Computed values

[HSE] C4Nb3ScY [No. 8], (001) biaxial strain, ε = -1.2%: density of electronic states g(E) within roughly 0.2 eV on either side of the Fermi level = 0.244 states/eV per atom, strain energy = 5.791 meV atom⁻¹, average in-plane stress (σxx + σyy)/2 (tensile > 0) = -5.849 GPa
[r²SCAN] SeTe7Zn8 [No. 25]: electron band mass = 0.13 mₑ
[PET-OMat-S (machine-learned potential)] Co5PtTaTi [No. 25] (remark: without LO-TO splitting): top zone-centre optical mode = 269 cm^-1
[HSE06+D3] C22H17N [No. 5]: shortest H–neighbor distance in the first coordination shell = 1.079 angstrom, longest H bond length in the first coordination shell = 1.083 angstrom
[AM05] MgPb4SSe4 [No. 87]: harmonic mean of the directional hole effective masses = 0.208 mₑ
[GGA-PBEsol] MgPb3Se4 [No. 139]: incompressibility = 55 GPa
[DFT-LDA] BN2Sc [No. 39]: density of electronic states g(E) within roughly 0.2 eV on either side of the Fermi level = 0.049 states/eV per atom
[GGA-PBEsol] CrCuTe2 [No. 166]: density of electronic states g(E) within roughly 0.2 eV on either side of the Fermi level = 0.171 states/eV per atom, average Fermi velocity = 3.030 10⁵ m/s, spin polarisation in the vicinity of the Fermi level = 68.67 %, GH = 12.19 GPa, Young's modulus (Voigt–Reuss–Hill average) = 33.95 GPa, elastic constant C11 = 61.31 GPa
[HSE] Nb8Pd [No. 69]: computed VBM–CBM gap = 0.00 eV
[r²SCAN] Cd2HgS2Se [No. 160]: electron band mass = 0.07 mₑ
[PET-OMat-S (machine-learned potential)] post-aragonite BaCO3: cell volume per atom = 14.0 Å3/atom [experimental value: BaCO3 (Pnma): volume 15.22 Å³/atom (diffraction)]
[GGA-PBEsol] TaMoS2Se2, sheet, +4% uniaxial strain along a shortest lattice vector, other dimensions held (remark: doubtful): work function φ = 5.90 eV
[v2-sregTM] Al3Ga3Mn2 [No. 21], (001) biaxial strain, ε = +2.4%: density of electronic states g(E) within roughly 0.2 eV on either side of the Fermi level = 0.311 states/eV per atom, spin polarisation in the vicinity of the Fermi level = 67.37 %, maximum spin magnetic moment on a single atom = 2.093 μB
[r²SCAN] anatase TiO2 [I41/amd]: cell volume per atom = 11.5 Å3/atom [experimental value: volume 11.37 Å³/atom (298 K, diffraction)]
[DFT-LDA] BaMgSr2Te4 [No. 2] (remark: doubtful: it includes the strain energy of another functional's geometry): total energy with respect to the P2/m configuration with 46% unlike-atom pairs = -20.13 meV atom⁻¹
[mBEEF] Ca2N2Ni [No. 139]: computed VBM–CBM gap = 1.03 eV